DFT results

SiC (space group P3m1) was studied in TPSS, where its D(E) averaged from about 0.4 eV below to about 0.4 eV above EF equals 0.110 states/eV per atom.
Within DFT-PBE, NbWO4 (space group Pmn21) ((001) in-plane biaxial strain of +3.6%, no out-of-plane cell relaxation) is found to have a D(E) averaged from about 0.4 eV below to about 0.4 eV above EF of 0.488 states/eV per atom, an E_strained − E_unstrained of 46.60 meV atom⁻¹ and a direction-averaged in-plane stress σip (positive for tension) of 16.84 GPa.
Within DFT-r2SCAN, MgZn2-type ScRe2 is found to have a D(E) averaged from about 0.4 eV below to about 0.4 eV above EF of 0.638 states/eV per atom.
ZrTaC2 (space group P4/mmm) was studied in DFT-PBEsol, where its D(E) averaged from about 0.4 eV below to about 0.4 eV above EF equals 0.276 states/eV per atom and its energy relative to the ordered R-3m structure equals 37.12 meV atom⁻¹.
TiIrO4 (space group P21/c) (uniaxially strained by -1.5% along [001]) was studied in DFT-r2SCAN, where its D(E) averaged from about 0.4 eV below to about 0.4 eV above EF equals 0.363 states/eV per atom.
Within DFT-r2SCAN, TiV4Si3 (space group I4/mcm) (+1.2% biaxial strain in the (001) plane) (remark: doubtful: the average over energy may be far from the value at the Fermi level itself, and can even change the other way) is found to have a D(E) averaged from about 0.4 eV below to about 0.4 eV above EF of 0.751 states/eV per atom.
kagome FeGe (FM ordering) was studied in DFT-PBE, where its D(E) averaged from about 0.4 eV below to about 0.4 eV above EF equals 0.779 states/eV per atom, its DOS spin polarization near EF equals -52.32 % and its largest local spin magnetic moment μ_spin equals 1.377 μ_B. In experiments on FeGe (B35-type hexagonal kagome (CoSn type), P6/mmm), the ordered moment is 1.5 μB (single crystal, for Fe, neutron scattering).
TiSn3S4Te4 (space group C2/m) (applied [100]–[010] shear of +3.6%) was studied in optB88-vdW, where its D(E) averaged from about 0.4 eV below to about 0.4 eV above EF equals 0.419 states/eV per atom, its E_strained − E_unstrained equals 2.331 meV atom⁻¹ and its τ equals 0.708 GPa.
CdMn2Te3 (space group P3m1) (uniaxially strained by +2% along [0001]) was studied in DFT-PBEsol, where its D(E) averaged from about 0.4 eV below to about 0.4 eV above EF equals 0.303 states/eV per atom and its largest local spin magnetic moment μ_spin equals 4.171 μ_B.
Within DFT-r2SCAN, boron carbide (B13C2) (-0.75% biaxial strain parallel to (10-10)) is found to have a D(E) averaged from about 0.4 eV below to about 0.4 eV above EF of 0.194 states/eV per atom, an E_strained − E_unstrained of 1.526 meV atom⁻¹ and a direction-averaged in-plane stress σip (positive for tension) of -4.180 GPa.
Within DFT-PBE, Cr2MnP3 (space group P-3m1) (constrained to the Cr2MnAs3 lattice) is found to have a D(E) averaged from about 0.4 eV below to about 0.4 eV above EF of 0.696 states/eV per atom, a DOS spin polarization near EF of 14.75 % and a largest local spin magnetic moment μ_spin of 2.686 μ_B.
Within vdW-DF, TiPt3S6Se2 (space group P3m1) (+1.2% biaxial strain parallel to (0001)) (remark: doubtful) is found to have a D(E) averaged from about 0.4 eV below to about 0.4 eV above EF of 0.225 states/eV per atom.